C15 LaRh2 [Fd-3m] | r2SCAN meta-GGA | resistivity at 300 K 27.2 μΩ cm
NaYS2 [R-3m, no. 166] | DFT-LDA | volume 21.2 Å³/atom [experimental value: volume 22.49 Å³/atom (302 K, diffraction)]
LaP [P63/mmc] | DFT (PBEsol) | elastic constant C33 156.6 GPa | elastic constant C44 35.67 GPa | Poisson's ratio (Hill average) 0.282 | longitudinal speed of sound in a polycrystal 4.840 km/s | transverse speed of sound in a polycrystal 2.665 km/s | elastic Debye temperature 293.1 K
PbSb2O6 [P-31m], +2% biaxial strain in the (0001) plane, other dimensions held | DFT (PBEsol) | calculated smallest direct gap 2.115 eV